Simulation summary

Within r²SCAN+rVV10, LiVO3 [C2/m] is found to have a ΔE_f of -2.53 eV atom⁻¹.

Within r²SCAN, LaZn2 [#74] is found to have a ΔE_f of -0.40 eV atom⁻¹. In experiments on it, the formation enthalpy is -101 kJ/mol (give or take 0.061, at 298 K, by solution calorimetry in tin).

Within HSE, BaCoMnOS2 [#11] is found to have a ΔE_f of -1.73 eV atom⁻¹.

AgPbF8 [#14] was studied in GGA-PBE, where its ΔE_f equals -1.30 eV atom⁻¹.

Ni4O5 [#12] was studied in PBE+U, where its ΔE_f equals -0.93 eV atom⁻¹.

Within r²SCAN+rVV10, Ba3P14 [P3] is found to have a ΔE_f of -0.52 eV atom⁻¹.

RbCrHfF7 [#63] was studied in r²SCAN+U, where its ΔE_f equals -3.50 eV atom⁻¹.

Within r²SCAN, CaGa2O4 [Fd-3m] (no spin) is found to have a ΔE_f of -2.37 eV atom⁻¹.

Within r²SCAN, bismuth orthosilicate [#220] is found to have a ΔE_f of -2.18 eV atom⁻¹.

thallium monosulfide [#189] was studied in r²SCAN+rVV10, where its ΔE_f equals -0.27 eV atom⁻¹. When TlS (I4/mcm) is measured, the formation enthalpy is -52.72 kJ/mol, or -0.2732 eV/atom (298 K).

antimony tetroxide [#136] was studied in r²SCAN, where its ΔE_f equals -1.21 eV atom⁻¹. In experiments on SbO2 (orthorhombic, Pna21), the formation enthalpy is -1.55 eV/atom (298 K).

Within r²SCAN, La9P [#162] (spin polarization neglected) is found to have a ΔE_f of -0.24 eV atom⁻¹.

Fr2NiPdF6 [P4/mmm] was studied in r²SCAN+U, where its ΔE_f equals -2.29 eV atom⁻¹.

Eu2SiSe4 [#122] was studied in r²SCAN+rVV10, where its ΔE_f equals -1.48 eV atom⁻¹.

Within r²SCAN, KAlSiS4 [#23] is found to have a ΔE_f of -1.25 eV atom⁻¹.

La3NiSb4Te2 [#129] was studied in r²SCAN, where its ΔE_f equals -1.23 eV atom⁻¹.

Within r²SCAN, Zn4MnSe5 [#8] is found to have a ΔE_f of -0.86 eV atom⁻¹.

YCo3 [#63] was studied in r²SCAN, where its ΔE_f equals -0.05 eV atom⁻¹.

Ti4As3 [#220] was studied in r²SCAN, where its ΔE_f equals -0.99 eV atom⁻¹.

Within r²SCAN+D3, silane [#121] is found to have a ΔE_f of 0.00 eV atom⁻¹.

Within r²SCAN, Ir3Ga2S2 [#166] is found to have a ΔE_f of -0.34 eV atom⁻¹.

Li2CaHfF8 [I-4] was studied in HSE, where its ΔE_f equals -3.73 eV atom⁻¹.

Mn2Pd4InSb [#123] was studied in r²SCAN, where its ΔE_f equals -0.51 eV atom⁻¹.

Within r²SCAN, TiMnPt [P21/m] is found to have a ΔE_f of -0.63 eV atom⁻¹.